We ran HSE06@PBE on an YTaO4(100) slab (space group P21) (t_film = 15.3 Å) and found that its electron affinity (EA) is 3.23 eV.

When the neutral cobalt vacancy (VCo) in Ti2IrCo (space group P4/mmm) (32-atom simulation cell, with respect to the elemental phases) is calculated with r²SCAN (remark: doubtful: it includes the strain energy of another functional's geometry), the defect formation energy is 1.80 eV.

When Ge2Si (space group C2/m) is calculated with PET-OMAD-S (machine-learned potential), the average volume per atom is 21.7 Å3/atom.

We ran r²SCAN on CdGePAs (space group R3m) and found that its average volume per atom is 24.5 Å3/atom.

When Si3GeO8 (space group P3m1) is calculated with rigid-ion Morse (force field), the average volume per atom is 17.9 Å3/atom.

We ran vdW-DF-cx on the neutral lithium vacancy (VLi) in LiAuO (space group Cmme) (24-site supercell) (remark: doubtful) and found that its total spin moment per cell is 0.257 μ_B and its largest atomic spin magnetic moment is 0.058 μ_B.

We ran PET-OMat-S (machine-learned potential) on a neutral carbon-on-nitrogen antisite (CN) in TaTiCN (space group P4/mmm) (32-atom simulation cell, with respect to the elemental phases) and found that its defect formation energy is 0.83 eV.

We ran GGA-PBE on a PbSbO2Br(100) slab (space group I4mm) (t_film = 7.9 Å) and found that its VBM depth below vacuum is 5.49 eV.

When Zn2CdS3 (space group Cmc21) is calculated with GGA-PBEsol, the maximum zone-centre vibrational frequency of the computational cell is 330.3 cm^-1 and the formation energy referenced to the P63mc phases of ZnS and CdS is 2.933 meV atom⁻¹.

We ran GGA-PBEsol on the neutral cadmium vacancy (VCd) in zinc-blende CdO (32-site supercell) (remark: doubtful: the moment doesn't fit the electron count, so bands are partly filled on this k-mesh) and found that its total spin moment per cell is 1.768 μ_B and its largest atomic spin magnetic moment is 0.212 μ_B.

When AgAl3 (space group C2/m) is calculated with GGA-PBEsol, the length of lattice vector a is 4.993 Å, the lattice constant b is 2.894 Å and the lattice constant c is 9.158 Å.

We ran PW91 on the (100) surface of Si3GeSn2 (space group I-4m2) (6.2 Å film, hydrogen-capped) (remark: doubtful: it includes the strain energy of another functional's geometry) and found that its surface energy referenced to the bulk and molecular H2 is 0.141 J/m^2.

In the lab, bulk HfO2 (monoclinic, P21/c) shows a band gap of 5.7 eV. When a HfO2(100) slab (space group Pca21) (t_film = 10.4 Å) is calculated with HSE06@PBE, the calculated bandgap energy is 5.91 eV.

In experiments on GaP (F-43m), the formation enthalpy is -100 kJ/mol (298 K, thermochemical tables). When zinc-blende GaP (space group F-43m) is calculated with GGA-PBEsol, the E_form is -0.38 eV/atom.

We ran GGA-PBE on the neutral iodine vacancy (VI) (3-fold site) in SrI2 (space group Pnma) (24-site supercell) and found that its total spin moment per cell is 1 μ_B and its largest atomic spin magnetic moment is 0.032 μ_B.

When a substitutional carbon impurity (CGe) in α-Ge (on 1 of 32 sublattice sites) is calculated with GGA-PBEsol, the calculated occupied-unoccupied gap is 0.000 eV.

We ran r²SCAN on neutral interstitial aluminum (Al_i) in hexagonal close-packed Al (48-atom simulation cell, with respect to the elemental phases) (remark: doubtful: it includes the strain energy of another functional's geometry) and found that its defect formation energy is 2.84 eV.

When L10 MnGa (space group P4/mmm) is calculated with r²SCAN, the N(E) within ~0.2 eV of EF is 0.512 states/eV per atom, the mean Fermi speed is 5.074 10⁵ m/s, the spin polarization P close to the Fermi level is -19.44 % and the largest atomic spin magnetic moment is 2.992 μ_B.

We ran GGA-PBEsol on Ga2Al3P2As3 (space group Cm) and found that its separation of the closest pair of atoms is 2.365 Å.

We ran GGA-PBE on the neutral tin vacancy (VSn) in TaSnS2 (space group P63/mmc) (32-site supercell) and found that its N(E) within ~0.4 eV of EF is 0.367 states/eV per atom.

When a NbP(110) slab (space group I41md) (t_film = 8.2 Å) is calculated with GGA-PBE, the VBM depth below vacuum is 3.69 eV.

We ran PET-MAD-S 1.6 (machine-learned potential) on Cs4Hg2Te3S (space group Pm) and found that its E_form is -0.97 eV/atom.

When a NaAuPb(110) slab (space group Fmmm) (t_film = 9.8 Å) is calculated with r2SCAN+rVV10+SOC, the N(E) within ~0.2 eV of EF is 0.323 states/eV per atom.

When Lu3AlO6 (space group R-3) is calculated with GGA-PBEsol, the c33 is 227.9 GPa, the c44 is 72.05 GPa, the Poisson's ratio νH in the Hill approximation is 0.306, the longitudinal acoustic velocity (polycrystalline average) is 5.591 km s⁻¹, the isotropic aggregate VS is 2.956 km s⁻¹ and the Debye temperature ΘD from the average sound velocity is 426.6 K.

We ran PET-MAD-S 1.6 (machine-learned potential) on the (100) surface of C54 TiSi2 (space group Fddd) (7.1 Å film) and found that its surface formation energy is 2.17 J/m^2.

We ran GGA-PBEsol on the (100) surface of WMoN2 (space group Imm2) (4.3 Å film) and found that its average nearest-neighbor distance is 2.074 Å, its slab thickness between the outermost nuclei is 2.679 Å and its separation of the closest pair of atoms is 2.037 Å.

Experiment gives CdS (P63mc) an electron affinity of 4.6 eV. When a wurtzite CdS(10-10) slab (space group P63mc) (t_film = 10.7 Å) is calculated with GGA-PBEsol, the electron affinity (EA) is 4.50 eV.

When TlIn (space group R-3m) is calculated with GGA-PBEsol, the N(E) within ~0.4 eV of EF is 0.471 states/eV per atom.

We ran GGA-PBEsol on an InBP2(11-20) slab (space group R3m) (t_film = 3.6 Å) and found that its VBM depth below vacuum is 5.40 eV.

We ran GGA-PBE on a FeCoB2(100) slab (space group Pmn21) (t_film = 9.0 Å) (remark: doubtful: it includes the strain energy of another functional's geometry) and found that its surface formation energy is 2.97 J/m^2.

We ran PET-OMat-S (machine-learned potential) on Hg2Zn3TeS2Se2 (space group Pm) and found that its E_form is -0.43 eV/atom.

We ran PBEsol0 on nitrogen at the oxygen position (NO) in BaSrMgTeO6 (space group F-43m) (8.33% N-doped) (remark: doubtful) and found that its calculated maximum gap around the Fermi energy is 2.513 eV.